compound & symmetry & theory & remark & average volume per atom [Å³/atom] & lab value \\
\hline
CdO3Sr2 & Immm & DFT (PBEsol) & - & 15 & - \\
AsGa3In3NP4 & P1 & PET-OMAD-S (machine-learned potential) & - & 21 & - \\
Ge2Ni2Sm & I4/mmm & DFT (PBEsol) & - & 16 & - \\
Cd2Cu4SeSi2Te7 & P1 & PET-MAD-S 1.6 (machine-learned potential) & - & 28 & - \\
CHf2Ni & Cmcm & MACE-MPA-0 (machine-learned potential) & - & 14 & - \\
Ga2Se2Te & I41md & DFT (r2SCAN) & - & 29 & volume 28.26 Å³/atom (diffraction) \\
ilmenite-type MgSnO3 & R-3 & vdW-DF3-opt2 & - & 11 & - \\
Ir4Ni & C2/m & SevenNet-l3i5 (machine-learned potential) & - & 14 & - \\
AlCo & P2_13 & EAM (force field) & - & 11 & - \\
Ca6OSSi2 & C2/m & DFT (PBEsol) & - & 24 & - \\
C3N2H4I & C2/m & rVV10 & - & 13 & - \\
PSSb2Sc4 & Cmmm & vdW-DF3-opt2 & - & 22 & - \\
AuIr2Zn3 & P4/mmm & PET-MAD-S 1.6 (machine-learned potential) & - & 14 & - \\
Cs2PdS2 & Immm & SevenNet-0 (machine-learned potential) & - & 30 & - \\
LaMg2Zn4 & I4/mmm & r2SCAN+SOC & - & 19 & - \\
MoNb8V2 & C2/m & MACE-MPA-0 (machine-learned potential) & - & 17 & - \\
Al6As2PSb3 & Cm & hybrid DFT (HSE06) & - & 25 & - \\
orthorhombic Se2Si & Ibam & PET-OMat-S+D3(BJ) (machine-learned potential) & - & 27 & volume 28.28 Å³/atom (diffraction) \\
C2Cr3Nb2 & C2/m & DFT (PBEsol) & - & 11 & - \\
Nb4ZnC2As & Amm2 & DFT (r2SCAN) & - & 14 & - \\
ZnSe & Pmmn & Stillinger-Weber (force field) & - & 27 & ZnSe (F-43m): volume 22.76 Å³/atom (diffraction) \\
IrPTe & Pbca & DFT (PBEsol) & - & 19 & - \\
FeCo2 & P21/m & MEAM (force field) & - & 11 & - \\
S3Sb2 & P-1 & PET-OMat-S+D3(BJ) (machine-learned potential) & doubtful: it relaxed to a cell whose proportions differ from the given one's by over 8% & 26 & S3Sb2 (Pnma): volume 24.36 Å³/atom (diffraction) \\